First-principles data

At the AM05 level, PbGeCSi in R3m shows a DOS within ~0.4 eV of E$_{F}$ of 0.110 states/eV per atom.
According to RPBE, a slab model of the (100) surface of RuO$_{2}$ (approx. thickness 11 Å, Se instead of the outermost O) has a work function Φ of 4.94 eV.
According to PET-MAD-S 1.6 (machine-learned potential), the SnPbSeTe(11-20) surface in R3m (film thickness 6.7 Å) has a surface energy per unit area of 0.44 J/m^2.
At the PET-MAD-S 1.6 (machine-learned potential) level, vacancy-ordered double perovskite WRb$_{2}$Cl$_{6}$ shows a formation enthalpy of -1.60 eV atom⁻¹. Experimentally, it has a formation enthalpy of -1429 kJ/mol, or -1.646 eV/atom (single crystal, 298 K).
At the B3LYP level, Ge substituting for Bi (6-fold site) in LaBi2FeO6 in R3 (1 in 6) shows a calculated HOMO-LUMO gap of 1.555 eV, a total spin magnetic moment of the cell of 14 μ_B and a highest spin magnetic moment among all atomic sites of 3.978 μ_B.
At the LDA level, a neutral S vacancy in WS2 in P63/mmc (24-atom cell, S-rich) (remark: doubtful: it includes the strain energy of another functional's geometry) shows a formation enthalpy of 3.61 eV.
According to r²SCAN, a neutral vacancy on the Si sublattice in FeB-type HfSi in Pnma (32 atoms per supercell) has a DOS within ~0.4 eV of E$_{F}$ of 0.382 states/eV per atom.
According to rev-vdW-DF2, MoZrS$_{4}$ in P-6m2 (remark: doubtful: the average over energy may be far from the value at the Fermi level itself, and can even change the other way) has a DOS within ~0.4 eV of E$_{F}$ of 0.187 states/eV per atom.
According to SevenNet-l3i5+D3(BJ) (machine-learned potential), a neutral Si self-interstitial in ZnSiN$_{2}$ in P3m1 (36-atom supercell, elemental reference states) has a formation enthalpy of 2.72 eV.
According to PBE, the Ga$_{3}$PtY(1 0 0) surface in I-4m2 (film thickness 4.1 Å) has a DOS within ~0.2 eV of E$_{F}$ of 0.720 states/eV per atom.
According to MACE-MPA-0+D3(BJ) (machine-learned potential), a neutral vacancy on the Ag sublattice in AgSbBr$_{4}$ in P2/m (24-atom supercell, elemental reference states) has a formation enthalpy of 0.27 eV.
According to PBEsol, the Mo$_{2}$W$_{2}$Nb(0 1 0) surface in Fmmm (film thickness 4.5 Å) has a DOS at the Fermi level of 0.798 states/eV per atom.
At the LDA level, Sb at the Si position (site 3 of 3) in VSi$_{5}$C$_{6}$ in P-4m2 (x_Sb = 20%) shows a DOS within ~0.4 eV of E$_{F}$ of 0.331 states/eV per atom.
At the RPBE level, a (10-10) film of Ti (about 10 Å thick, with Ta for the outermost Ti) shows a work function Φ of 3.65 eV.
According to r²SCAN, the WNiO$_{4}$(0 0 1) surface in P2/c (film thickness 4.9 Å) has an electron affinity χ of 5.33 eV.
According to RPBE, the (010) surface of YScN2 in C2/m (5.0 Å film) (remark: doubtful: it includes the strain energy of another functional's geometry) has a surface energy per unit area of 2.49 J/m^2.
According to PBEsol, La2B4O8BrCl in P1 has a formation enthalpy of -2.76 eV atom⁻¹.
According to SevenNet-0+D3(BJ) (machine-learned potential), SnSrN$_{2}$ in P4/nmm has a cell volume per atom of 16.7 Å³ per atom.
At the PBEsol level, Mo at the Hf position in Zr$_{3}$HfC$_{4}$ in Cmmm (biaxial ε$_{∥}$ = -2.4% on (110), doping level 1/4) shows a ΔE$_{sub}$ of 1.79 eV.
According to HSE06, cubic perovskite MgKF$_{3}$ has a calculated maximum bandgap in the neighbourhood of the Fermi energy of 9.654 eV and a calculated HOMO-LUMO gap of 9.654 eV.
According to PBE, PtPdRb$_{4}$Cl$_{8}$ in I4/mmm has a calculated VBM–CBM gap of 1.60 eV.
According to PBEsol, NaLi3TiSe4 in P-43m has a harmonic mean of the directional hole effective masses of 1.491 m0.
At the PET-MAD-S 1.6 (machine-learned potential) level, wurtzite HgS in P63mc shows a cell volume per atom of 26.2 Å³ per atom. In the lab, HgS (F-43m) shows a volume of 25.05 Å³/atom (diffraction).
According to r²SCAN, the Al$_{2}$CoIr(1 1 0) surface in Fm-3m (film thickness 8.3 Å) has a work function Φ of 5.02 eV.
At the PBE level, the NbTaN$_{2}$(11-20) surface in P-6m2 (film thickness 5.9 Å) shows a surface energy per unit area of 2.90 J/m^2.
At the PBEsol level, the AlMg(0 0 1) surface in P2/m (film thickness 22.7 Å) shows a calculated VBM–CBM gap of 0.00 eV. In experiments on bulk AlMg (phase not stated), the band gap is 0 eV (metallic, no gap).
According to HSE06, a neutral vacancy on the Nb sublattice in NbVO$_{4}$ in P2$_{1}$ (36 atoms per supercell) has a total spin magnetic moment of the cell of 7 μ_B and a highest spin magnetic moment among all atomic sites of 1.335 μ_B.
At the PBE level, the (11-20) surface of CuPt-ordered Ga2PAs in R3m (4.0 Å film) shows a VBM depth below vacuum of 5.40 eV.
At the SevenNet-0 (machine-learned potential) level, Sr2Ir3O8 in R-3m shows a C$_{44}$ of 22.29 GPa and a highest Γ-point phonon frequency of the simulation cell of 529.8 cm^-1.
At the PBEsol level, a two-dimensional (2D) nanosheet of Sb$_{4}$Se$_{5}$S shows an electron affinity χ of 4.75 eV.
At the PBE0@PBE level, Al$_{2}$CdSe$_{4}$ in I4$_{1}$/amd shows a calculated maximum bandgap in the neighbourhood of the Fermi energy of 3.101 eV and a calculated HOMO-LUMO gap of 3.101 eV. Measurements on Al2CdSe4 (I-4) find a band gap of 3.08 eV (13 K, optical energy gap).
According to SevenNet-0 (machine-learned potential), NiPdGe$_{2}$ in Pmn2$_{1}$ has a formation enthalpy of -0.35 eV atom⁻¹.